DFT results

NaSrGaF6 [P312], neutral F vacancy, 27-atom cell
functional: r²SCAN
net spin moment of the cell: 1 μB
largest spin moment on one atom: 0.146 μB

Co3Ag [No. 187]
functional: EAM (force field)
lowest optical phonon at the zone centre (negative if imaginary): 70.31 cm⁻¹

RbKLi2Se2 [No. 99], neutral vacant K site, relative to the pure elements, supercell of 48 atoms
functional: SCAN
remark: doubtful: it includes the strain energy of another functional's geometry
formation energy: 2.88 eV

MgAlGaHfO6 [No. 146]
functional: r2SCAN-L
energy of mixing from MgGa2HfO6 and MgAl2HfO6 in the R3 structure: 5.273 meV/atom

rock-salt plutonium monosulphide
functional: r²SCAN
volume: 22.6 Å³/atom
measured: volume = 21.27 Å³/atom (diffraction)

Cu2HgGeSSe3 [No. 8]
functional: PET-MAD-S 1.6 (machine-learned potential)
bulk modulus: 60 GPa

RuPt2NiAl4 [No. 139], Co substitutional on Ni, 1 in every 4 substituted
functional: GGA-PBEsol
substitution energy: 0.15 eV

Zr2Ni4InGa [P-3m1], (10-10) surface, 7.2 Å film
functional: GGA-PBEsol
density of states within about 0.2 eV of the Fermi level: 0.747 states/eV per atom